DFT results

Calculations on YGaAl2N4 in P3m1 with DFT-r2SCAN (remark: without LO-TO splitting) yield a highest Γ-point phonon frequency of 813 1/cm.
Calculations on trigonal Sn2Fe6Ti3C in #164 with DFT-PBEsol yield an atomic volume of 12.2 Å³ per atom.
Calculations on hexagonal CoTiSi in #189 (+1% biaxial strain in the (0001) plane) with DFT (LDA) yield a near-Fermi-level density of states (DOS, window half-width ≈ 0.2 eV) of 0.847 states/eV per atom.
With DFT-PBEsol, we obtain for orthorhombic FeCo in #65 a magnetization M of 2.16 μB/atom. In the lab, FeCo (Pm-3m) shows a net moment of 2.42 μB/atom (at room temperature, by vibrating sample magnetometry, on an annealed powder).
With revPBE, we obtain for hexagonal BiAg3 in #187 (remark: doubtful: it includes the strain energy of another functional's geometry) a formation energy from the elements of 0.25 eV per atom.
Calculations on rock-salt TiN in Fm-3m (+0.75% biaxial strain in the (110) plane) with DFT-PBE (remark: without LO-TO splitting) yield a highest Γ-point phonon frequency of 501 1/cm.
Calculations on orthorhombic NbYO4 in #65 (at 12 GPa) with MACE-MPA-0 (machine-learned potential) yield an atomic volume of 12.9 Å³ per atom. In the lab, NbYO4 (C2/c) at ambient pressure shows a volume of 12.36 Å³/atom (diffraction).
Calculations on trigonal Nb2C in #164 (-0.5% biaxial strain in the (0001) plane) with DFT-PBEsol yield a cell parameter a of 3.095 angstrom, a lattice parameter c of 4.962 angstrom, a D_calc of 7.982 g/cc, a ⟨d_NN⟩ of 2.176 angstrom, a minimum first-shell distance around C of 2.176 angstrom and a maximum first-shell C–neighbour separation r_max of 2.176 angstrom. When unstrained Nb2C (Mo2C type, P-3m1) is measured, the density is 7.85 g/cm³ (x-ray). When unstrained Nb2C (Mo2C type, pseudohexagonal, P-3m1) is measured, a = 3.128, c = 4.974 Å.
Calculations on monoclinic AlB7N8 in #8 with PBE0@PBE yield a calculated electronic band gap of 5.71 eV.
Calculations on hcp Ru (+2.25% biaxial strain in the (0001) plane) with optB86b-vdW yield a lowest Γ-point phonon frequency excluding acoustic modes (imaginary reported as negative) of 190.5 1/cm.
With rev-vdW-DF2, we obtain for hexagonal ReTiTe4 in #187 (at 1.5 GPa) a near-Fermi-level density of states (DOS, window half-width ≈ 0.2 eV) of 0.749 states/eV per atom.
Calculations on antiperovskite SnCa3O (+1.5% biaxial strain in the (001) plane) with optB86b-vdW yield a ΔE vs. the undeformed cell of 3.609 meV/atom and a mean in-plane normal stress in the tension-positive convention of 1.807 GPa.
Calculations on trigonal BiIn2Pd2 in #156 with DFT-PBE yield an atomic volume of 22.4 Å³ per atom.
Calculations on Ge7SnS4Se4 in Cmmm with DFT-PBEsol yield a D_calc of 5.320 g/cc, a ⟨d_NN⟩ of 2.707 angstrom, a cell parameter a of 7.808 angstrom, a b-axis length of 15.57 angstrom, a lattice parameter c of 5.499 angstrom and a mean distance d_avg of the 6 nearest atoms from the Ge site of 2.746 angstrom.
Calculations on In3GaN4 in Pm (+2% biaxial strain in the (001) plane, other dimensions held) with GFN1-xTB (tight binding) yield a ΔE vs. the undeformed cell of 7.350 meV/atom and a mean in-plane normal stress in the tension-positive convention of 3.478 GPa.
Calculations on orthorhombic SnBr2 in #62 (-1.2% biaxial strain in the (001) plane) with rev-vdW-DF2 yield a cell parameter a of 8.365 angstrom, a b-axis length of 4.149 angstrom, a lattice parameter c of 10.61 angstrom, a D_calc of 5.027 g/cc, a ⟨d_NN⟩ of 2.873 angstrom and a minimum first-shell distance around Br of 2.849 angstrom. When SnBr2 (Pnma) is measured, a = 8.394, b = 4.237, c = 10.525 Å (X-ray powder diffraction, on the paper's own axes). When unstrained SnBr2 (Pnma) is measured, the density is 4.923 g/cm³.